Computed values

When scheelite LuVO4 is calculated with PET-OMat-S (machine-learned potential), the volume is 11.6 Å³ per atom. Measurements on LuVO4 (I41/amd) find a volume of 12.80 Å³/atom (298 K, diffraction).
We ran PET-OMat-S (machine-learned potential) on AuBiS2 (space group R-3m) and found that its volume is 22.1 Å³ per atom.